Calculated properties

Task: estimate the GFN1-xTB (tight binding) result for W3MoS8 (P-6m2) (remark: doubtful: it relaxed to a cell whose proportions differ from the given one's by over 8%).
Answer: calculated energy band gap 0.81 eV
When Mo0.25W0.75S2 (alloy, P63/mmc) is measured, the optical gap is 1.9 eV (1 layer, reflectance contrast at room temperature).

Q: What does mBJ give for ZrHfO4 (P4/mmm) (at 10 GPa)?
A: The calculated energy band gap is 4.84 eV.